Computed values

SrSmCuS3 [Pnma]
functional: hybrid DFT (HSE06)
remark: 4f levels left out
calculated least direct gap: 2.15 eV

SrCa$_{2}$SbN [No. 123]
functional: DFT (r2SCAN)
calculated least direct gap: 0.56 eV
calculated band gap with spin-orbit coupling: 0.52 eV

beta-HgI$_{2}$
functional: hybrid DFT (HSE06)
calculated least direct gap: 2.96 eV
calculated band gap with spin-orbit coupling: 2.48 eV
calculated least direct gap with spin-orbit coupling: 2.67 eV
measured: band gap = 2.39 eV (β); HgI2 (P42/nmc): band gap = 2.13 eV (300 K)

C$_{12}$H$_{14}$BrCuN$_{2}$ [No. 2]
functional: hybrid DFT (HSE06)
calculated least direct gap: 2.95 eV
calculated band gap with spin-orbit coupling: 2.93 eV

C$_{12}$H$_{21}$NO$_{2}$ [No. 9]
functional: r2SCAN+rVV10
calculated least direct gap: 5.99 eV

H2 I2 U1 [#164]
functional: hybrid DFT (HSE06)
calculated least direct gap: 2.61 eV

CoPdP$_{2}$O$_{7}$ [No. 5]
functional: hybrid DFT (HSE06)
calculated least direct gap: 2.67 eV

NaAc$_{5}$S$_{8}$ [No. 82]
functional: hybrid DFT (HSE06)
calculated least direct gap: 3.18 eV
calculated band gap with spin-orbit coupling: 3.06 eV
calculated least direct gap with spin-orbit coupling: 3.06 eV

Ba$_{2}$SrTi$_{3}$O$_{9}$ [No. 35]
functional: hybrid DFT (HSE06)
calculated least direct gap: 3.64 eV
calculated band gap with spin-orbit coupling: 3.32 eV

K$_{2}$SrMnF$_{6}$ [No. 14]
functional: r2SCAN+U
calculated least direct gap: 4.05 eV

Nd2B8O15 [P2/c]
functional: hybrid DFT (HSE06)
remark: 4f levels left out
calculated least direct gap: 7.01 eV

C$_{7}$H$_{12}$N$_{6}$ [No. 2]
functional: r2SCAN+rVV10
calculated least direct gap: 2.71 eV

Cs$_{2}$MnAlTe$_{4}$ [No. 70]
functional: r2SCAN+rVV10
calculated least direct gap: 0.30 eV
calculated band gap with spin-orbit coupling: 0.14 eV

Zn(NO3)2 [R-3]
functional: hybrid DFT (HSE06)
calculated least direct gap: 5.47 eV
calculated band gap with spin-orbit coupling: 5.34 eV

C$_{14}$H$_{14}$CoO$_{7}$ [No. 15]
functional: r2SCAN+rVV10
calculated least direct gap: 1.45 eV

LaZnAsSe [R-3m]
functional: hybrid DFT (HSE06)
calculated least direct gap: 0.89 eV
calculated band gap with spin-orbit coupling: 0.82 eV

bøgvadite (Na$_{2}$Ba$_{2}$SrAl$_{4}$F$_{20}$)
functional: DFT (r2SCAN)
calculated least direct gap: 8.29 eV

PuSnBr5 [P21/m]
functional: hybrid DFT (HSE06)
calculated least direct gap: 2.82 eV

ScPSe2S2 [P-1]
functional: hybrid DFT (HSE06)
calculated least direct gap: 2.36 eV
calculated band gap with spin-orbit coupling: 2.24 eV

Na$_{2}$EuMgSb$_{2}$ [No. 26]
functional: hybrid DFT (HSE06)
calculated least direct gap: 1.01 eV

CaPtF6 [R-3]
functional: hybrid DFT (HSE06)
calculated least direct gap: 4.97 eV
calculated band gap with spin-orbit coupling: 4.72 eV
calculated least direct gap with spin-orbit coupling: 4.78 eV

Ba2RhTaO6 [P63/mmc]
functional: hybrid DFT (HSE06)
calculated least direct gap: 3.76 eV
calculated band gap with spin-orbit coupling: 3.54 eV
calculated least direct gap with spin-orbit coupling: 3.70 eV

IrS2 [Pnma]
functional: hybrid DFT (HSE06)
calculated least direct gap: 1.20 eV
calculated band gap with spin-orbit coupling: 1.12 eV
calculated least direct gap with spin-orbit coupling: 1.18 eV
measured: optical gap = 0.9 eV (298 K), band gap = 0.9 eV (powder, 300 K, optical absorption)

Rb$_{2}$GaAs$_{2}$ [No. 14]
functional: hybrid DFT (HSE06)
calculated least direct gap: 1.76 eV
calculated band gap with spin-orbit coupling: 1.63 eV